Simulation summary

TiTa2C2(110) surface [C2/c, #15], t_film = 17.7 Å by HSE06 hybrid DFT → work function φ 3.70 eV
Pd6Ga8Al [R-3], neutral Ga vacancy (6-fold site), 30-atom cell by r²SCAN+SOC → near-Fermi-level density of states (DOS, window half-width ≈ 0.4 eV) 0.257 states/eV per atom
Pt2NiCu3 [C2/m], Fe substituting for Pt, 1 in 12 by r2SCAN meta-GGA → substitutional energy 0.31 eV
Ba3CaRh2O9 [P-3m1, #164], Al-for-Rh substitution, 1 out of 4 by HSE06 hybrid DFT (remark: doubtful: the cell isn't fully relaxed) → substitutional energy -3.97 eV
ferroelectric LiNbO3 [R3c], Ir substituting for Nb, 1 in 8 by r²SCAN+D3(BJ) → total magnetic moment per cell 2 Bohr magnetons, largest single-site spin moment (m_max) 0.926 Bohr magnetons
ZrZn3 [Pm-3m], Sc substituting for Zr, 1 in 8 by r2SCAN meta-GGA → cell parameter a 4.035 Å, avg. dopant–NN distance (12 neighbors) 2.854 Å, volume change per atom 0.019 %
Cs2US4 [I4/mmm, #139], Ta-for-U substitution, 1 out of 5 by MS-B86bl (remark: doubtful: the moment doesn't fit the electron count, so bands are partly filled on this k-mesh) → total magnetic moment per cell 0.515 Bohr magnetons, largest single-site spin moment (m_max) 0.035 Bohr magnetons
Ca2CdI6 [P-31m, #162], ultrathin sheet, 4-layer slab by optB86b-vdW (remark: doubtful: the result may owe much to the strain of another method's geometry) → E_vac − E_CBM 4.14 eV
SnZnO2(001) surface [P-1, #2], t_film = 22.2 Å by r2SCAN meta-GGA (remark: doubtful: it includes the strain energy of another functional's geometry) → surface energy σ 0.32 J/m2
TaIr [Pmma], Mo substituting for Ir (site 2 of 2), 1 in 12 by GGA-PBEsol (remark: doubtful: the cell, or its vacuum, may be too small for this result) → near-Fermi-level density of states (DOS, window half-width ≈ 0.4 eV) 0.740 states/eV per atom
Sn3Br2I4 [P-3m1, #164], Se-for-Br substitution, doped with 25% selenium by DFT-LDA (remark: doubtful) → total magnetic moment per cell 0.460 Bohr magnetons, largest single-site spin moment (m_max) 0.169 Bohr magnetons
Ni3Cu2(10-11) surface [R-3m, #166], t_film = 8.5 Å by r2SCAN meta-GGA → near-Fermi-level density of states (DOS, window half-width ≈ 0.2 eV) 0.837 states/eV per atom, spin polarization near EF -63.04 %, largest single-site spin moment (m_max) 0.902 Bohr magnetons
Fe4CoGa2 [R-3m] by GGA-PBEsol (remark: without LO-TO splitting) → highest phonon wavenumber at q = 0 (without LO–TO splitting) 281 cm-1
RhGe [Pnma] by r2SCAN meta-GGA → cell parameter a 5.658 Å, unit-cell parameter b 3.328 Å, lattice parameter c 6.424 Å, calculated density 9.638 g/cm³, ⟨dNN⟩ 2.475 Å, smallest interatomic separation 2.475 Å [lab value: a = 5.7, b = 3.25, c = 6.48 Å (diffraction, on the paper's own axes), density 9.7 g/cm³ (orthorhombic)]
AuIn2Sn2Sb [R-3m, #166] by r²SCAN+SOC (remark: doubtful: it includes the strain energy of another functional's geometry) → formation energy 0.00 eV atom⁻¹
MgLaIr2Ge2 [P-3m1, #164] by HSEsol → near-Fermi-level density of states (DOS, window half-width ≈ 0.4 eV) 0.357 states/eV per atom
SiGe [P-4m2], Bi substituting for Ge (next to 4 Si), 1 in 32 by r²SCAN+rVV10 (remark: doubtful: it includes the strain energy of another functional's geometry) → substitutional energy 1.64 eV
Sc3Se [Cmcm, #63] by SevenNet-l3i5 (machine-learned potential) → Hill shear modulus 16.48 GPa, Young's modulus (Voigt–Reuss–Hill average) 45.56 GPa, polycrystalline Poisson's ratio ν (Hill average) 0.382, longitudinal sound velocity vl (polycrystalline) 4.605 km s⁻¹, transverse elastic wave velocity in the polycrystal 2.011 km s⁻¹, elastic Debye temperature θD 242.1 K
TiW2NbO8, (010)-oriented film, around 10 Å in thickness, indices relative to the ordered structure's axes, outermost O exchanged for Se by GGA-PBEsol → ⟨dNN⟩ 1.980 Å, geometric thickness (center to center of the outermost atoms) 11.24 Å, nearest-neighbour distance from a substitution site to the rest of the slab 2.437 Å
RuCo2Ni3Al6 [Pmm2, #25], neutral Ru antisite on the Co site (next to 8 Al, 3 Co and 3 Ni), cell size N_atoms = 24 by HSE06 hybrid DFT (remark: doubtful) → total magnetic moment per cell 1.895 Bohr magnetons, largest single-site spin moment (m_max) 1.289 Bohr magnetons
Pd2Te2SeS, sheet by optB88-vdW → near-Fermi-level density of states (DOS, window half-width ≈ 0.4 eV) 0.442 states/eV per atom
Ta4W3 [I4/mmm], neutral W vacancy (next to 8 Ta), 35-atom cell, W-rich by HSE06 hybrid DFT (remark: doubtful: it includes the strain energy of another functional's geometry) → defect formation enthalpy ΔHf 2.97 eV
Hf2NbC3 [I4/mmm] by mBEEF → near-Fermi-level density of states (DOS, window half-width ≈ 0.4 eV) 0.225 states/eV per atom
Al4In2PSb5 [Aem2, #39] by N12-SX (remark: doubtful: it includes the strain energy of another functional's geometry) → mixing energy relative to In6PSb5 and Al6PSb5 in the Pmm2 structure 1.099 meV atom⁻¹